First-principles data

With PBE, we obtain for shandite (Ni<sub>3</sub>Pb<sub>2</sub>S<sub>2</sub>) (+3% biaxial strain in the (0001) plane) a V/N of 19.0 Å³/atom. In experiments on unstrained Ni3Pb2S2 (R-3m), the volume is 17.51 Å³/atom (diffraction).